{"formula": "GeSi₅ (11-20)", "sg": "P3m1", "case": "3.9 Å film, hydrogen-capped", "xc": "HSE06@PBE", "calculated minimum vertical band gap [eV]": 2.844}
{"formula": "TlBiTe2", "case": "(11-20) film, about 11 Å thick, with Sc for the outermost Bi", "xc": "PBEsol", "calculated minimum vertical band gap [eV]": 0.774}
{"formula": "In4AlP2As3", "sg": "I-4m2", "case": "(100) surface, 4.2 Å film", "xc": "PBEsol", "calculated minimum vertical band gap [eV]": 1.607}
{"formula": "PbCdSSe", "sg": "P63mc", "case": "(10-10) surface, 10.7 Å film", "xc": "GLLB-SC", "calculated minimum vertical band gap [eV]": 2.671}
{"formula": "AlIn₂As₂Sb (100)", "sg": "Imm2", "case": "8.7 Å film", "xc": "LDA", "calculated minimum vertical band gap [eV]": 0.893}
{"formula": "Mo₂Te₃S", "sg": "Cm", "xc": "r2SCAN", "calculated minimum vertical band gap [eV]": 1.091}
{"formula": "ZnMgF₄ (010)", "sg": "Cmmm", "case": "13.5 Å film", "xc": "PBE", "calculated minimum vertical band gap [eV]": 3.919}
{"formula": "B2NP", "sg": "R3m", "xc": "HSE03", "calculated minimum vertical band gap [eV]": 2.098}
{"formula": "epsilon-InSe", "sg": "P-6m2", "case": "sheet, 3 layers", "xc": "HSE06@PBE", "calculated minimum vertical band gap [eV]": 1.430, "lab value": "InSe (P-6m2): optical gap 1.9 eV (film, 2 layers, 300 K, photoluminescence)"}
{"formula": "SbVC₂", "sg": "R3m", "case": "two-dimensional crystal, 2 layers", "xc": "PBE+D2", "calculated minimum vertical band gap [eV]": 1.046}
{"formula": "Cd₂SSe", "sg": "P3m1", "xc": "HSE06@PBE", "calculated minimum vertical band gap [eV]": 1.599}
{"formula": "rock-salt caesium chloride (110)", "sg": "Fm-3m", "case": "12.5 Å film", "xc": "HSE06+D3(BJ)", "calculated minimum vertical band gap [eV]": 5.261, "lab value": "bulk CsCl (CsCl type, Pm-3m): band gap 8.3 eV (mostly low-temperature values)"}
{"formula": "MgZn4S5", "sg": "R3m", "case": "(11-20) surface, 3.8 Å film", "xc": "PBEsol+D3(BJ)", "calculated minimum vertical band gap [eV]": 3.305}
{"formula": "β-trisilicon tetranitride", "xc": "HSE06@PBE", "calculated minimum vertical band gap [eV]": 5.961, "lab value": "Si3N4 (Fd-3m): band gap 5.05 eV"}
{"formula": "Cd₂CaAs₂", "sg": "P-3m1", "xc": "GLLB-SC", "calculated minimum vertical band gap [eV]": 0.755}
{"formula": "InSc₅N₆ (100)", "sg": "C2/m", "case": "9.5 Å film", "xc": "PBEsol", "calculated minimum vertical band gap [eV]": 0.834}
{"formula": "ferroelectric orthorhombic hafnium(IV) oxide (010)", "case": "15.2 Å film", "xc": "LDA", "calculated minimum vertical band gap [eV]": 3.494, "lab value": "bulk HfO2 (monoclinic, P21/c): smallest direct gap 5.61 eV (powder, 300 K, diffuse reflectance)"}
{"formula": "BiSbTe₃", "sg": "C2/m", "case": "two-dimensional crystal, 2 layers", "xc": "PBEsol+D3(BJ)", "calculated minimum vertical band gap [eV]": 0.446}
{"formula": "ZnMgCl₄", "sg": "C2/m", "case": "two-dimensional crystal, 2 layers", "xc": "PBE+D3(BJ)", "calculated minimum vertical band gap [eV]": 4.569}
{"formula": "wurtzite cadmium(II) selenide (10-10)", "sg": "P6₃mc", "case": "11.2 Å film", "xc": "GLLB-SC", "calculated minimum vertical band gap [eV]": 2.260, "lab value": "bulk CdSe (α, P63mc): band gap 1.74 eV (298 K)"}
{"formula": "InAlN2", "sg": "Pna21", "case": "(100) surface, 8.6 Å film", "xc": "r2SCAN", "calculated minimum vertical band gap [eV]": 1.485, "lab value": "Al0.5In0.5N (alloy, wurtzite, P63mc): optical gap 2.56 eV (film, sputtered on sapphire, degenerate n-type 10^20-10^21 cm-3, Burstein-Moss shifted)"}
{"formula": "MgAl2H8", "sg": "P-3m1", "case": "sheet, 3 layers", "xc": "HSEsol", "calculated minimum vertical band gap [eV]": 5.983}
{"formula": "zinc-blende aluminium nitride (110)", "case": "7.7 Å film", "xc": "HSE06@PBE", "calculated minimum vertical band gap [eV]": 3.987, "lab value": "AlN (F-43m): smallest direct gap 5.93 eV (film, spectroscopic ellipsometry)"}
{"formula": "BiSbSe₃ (100)", "sg": "Pnma", "case": "17.4 Å film", "xc": "optB86b-vdW", "calculated minimum vertical band gap [eV]": 1.057}